When Sc₂Ni₅Cu₅ [Pmmm, No. 47] is calculated with DFT (r2SCAN), the unit-cell parameter a is 3.939 Å, the lattice parameter b is 4.790 Å and the c is 8.269 Å.
When sodium incorporated on the antimony sublattice (site 2 of 2) in trigonal GeSb₄Te₇ (1 in every 16 substituted) is calculated with r²SCAN+rVV10, the unit-cell parameter a is 4.249 Å, the c is 23.87 Å, the average distance from the impurity site to the 6 nearest atoms is 3.092 Å and the relative variation of the volume per atom is -2.015 %.
When sodium incorporated on the strontium sublattice in Sr₂AgAuO₄ [C2/m, No. 12] (1 in every 6 substituted) is calculated with DFT (r2SCAN), the unit-cell parameter a is 7.217 Å, the c is 3.617 Å, the average distance from the impurity site to the 6 nearest atoms is 2.553 Å and the relative variation of the volume per atom is -2.281 %.
We ran hybrid DFT (HSE06) on SrO [P42/mnm] (remark: doubtful: two programs disagree under PBEsol) and found that its unit-cell parameter a is 6.684 Å.
When selenium incorporated on the tellurium sublattice in Cu₂NiZnTe₄ [I4̄2m, No. 121] (1 in every 16 substituted) is calculated with DFT (r2SCAN), the unit-cell parameter a is 5.844 Å, the c is 11.68 Å, the average distance from the impurity site to the 4 nearest atoms is 2.377 Å and the relative variation of the volume per atom is -1.321 %.
We ran DFT (r2SCAN) on cobalt incorporated on the iridium sublattice in Y₃Ir₂Pd [Cmmm, No. 65] (12.5% Co doping) and found that its unit-cell parameter a is 4.902 Å, its lattice parameter b is 14.69 Å, its c is 3.399 Å, its average distance from the impurity site to the 8 nearest atoms is 2.982 Å and its relative variation of the volume per atom is 0.130 %.
We ran DFT (PBEsol) on calcium incorporated on the scandium sublattice (next to 5 S and 1 Se) in Sc₄S₅Se [C2/m, No. 12] (4.17% Ca doping) and found that its unit-cell parameter a is 16.07 Å, its lattice parameter b is 3.701 Å, its c is 7.522 Å, its average distance from the impurity site to the 6 nearest atoms is 2.786 Å and its relative variation of the volume per atom is -0.052 %.
We ran r²SCAN+rVV10 on WOCl4 [I4] and found that its unit-cell parameter a is 8.410 Å and its c is 3.889 Å. When WOCl4 (I4) is measured, a = 8.48, c = 3.995 Å (crystal structure determination).
When gallium incorporated on the cadmium sublattice (site 1 of 3) in Cd₃In₂GeO₈ [P1, No. 1] (1 in every 6 substituted) is calculated with DFT (PBEsol), the unit-cell parameter a is 3.379 Å, the lattice parameter b is 6.195 Å, the c is 9.119 Å, the average distance from the impurity site to the 4 nearest atoms is 1.892 Å and the relative variation of the volume per atom is -1.312 %.
When InGa₃Se₂S₂ [P3̄m1, No. 164] is calculated with r²SCAN+D3(BJ), the unit-cell parameter a is 3.725 Å and the c is 32.16 Å.
We ran DFT (r2SCAN) on RbScGeBr₆ [P312, No. 149] and found that its unit-cell parameter a is 7.079 Å and its c is 7.601 Å.
We ran r²SCAN+D3(BJ) on Sb₆SeTe₈ [P3m1, No. 156] and found that its unit-cell parameter a is 4.249 Å and its c is 30.71 Å.
We ran DFT (r2SCAN) on Sc₂Cu₂Zn [P4/mbm, No. 127] and found that its unit-cell parameter a is 7.037 Å and its c is 3.406 Å.
We ran DFT (r2SCAN) on antimony incorporated on the indium sublattice in 3R-AgInO₂ (14.3% Sb doping) and found that its unit-cell parameter a is 3.304 Å, its c is 19.09 Å, its average distance from the impurity site to the 6 nearest atoms is 2.181 Å and its relative variation of the volume per atom is 1.930 %.
We ran hybrid DFT (HSE06) on iridium incorporated on the vanadium sublattice (site 1 of 2) in monoclinic InVO₄ [C2/m, No. 12] (1 in every 4 substituted) and found that its unit-cell parameter a is 10.55 Å, its lattice parameter b is 9.121 Å, its c is 7.174 Å, its average distance from the impurity site to the 4 nearest atoms is 1.843 Å and its relative variation of the volume per atom is 0.670 %.
When sodium incorporated on the calcium sublattice in CaYNi₂As₂ [P3̄m1, No. 164] (1 in every 4 substituted) is calculated with DFT (r2SCAN), the unit-cell parameter a is 3.993 Å, the c is 8.141 Å, the average distance from the impurity site to the 12 nearest atoms is 3.131 Å and the relative variation of the volume per atom is 0.225 %.